SbOF [Ama2]
functional: r2SCAN+D4
cell volume per atom: 16.6 Å^3/atom
expt.: SbOF (Pnma): volume = 16.62 Å³/atom (diffraction)

BaGe2H [P4/nmm]
functional: r2SCAN+rVV10
cell volume per atom: 21.6 Å^3/atom